Compound; Symmetry; experimental value; Method; Average volume per atom [Å³/atom]
monoclinic VAcO₄; P2₁/c, No. 14; -; r2SCAN+U; 14.9
orthorhombic ordered ScSe₀.₂₅S₀.₇₅; Cmmm, No. 65; -; r²SCAN; 18.4
cubic strontium manganese trioxide; Pm3̄m, No. 221; SrMnO3 (P63/mmc): volume = 11.64 Å³/atom (diffraction); r2SCAN+U; 11.0
tetragonal beryllium selenate; I4̄, No. 82; -; r²SCAN; 12.9